Simulation summary

Task: estimate the SCAN result for MnP-type PdSi (Pnma) (+1.5% biaxial strain in the (001) plane).
Answer: average DOS within approximately ±0.2 eV of the Fermi level 0.273 states/eV per atom

Q: What does WC give for a two-dimensional structure of InGaSe2 (remark: doubtful)?
A: The electron affinity χ is 4.3 eV.

In experiments on WSe2 (P63/mmc), the volume is 20.26 Å³/atom (diffraction).
Task: estimate the GFN1-xTB (tight binding) result for 2H-WSe2 (P63/mmc).
Answer: average volume per atom 19 A^3/atom

Q: What does PET-MAD-S 1.6 (machine-learned potential) give for α-aluminum fluoride (R-3c) (strained +2.25% in shear between [1-100] and [11-20])?
A: The elastic strain energy is 1.356 meV/atom and the tangential stress is 1.798 GPa.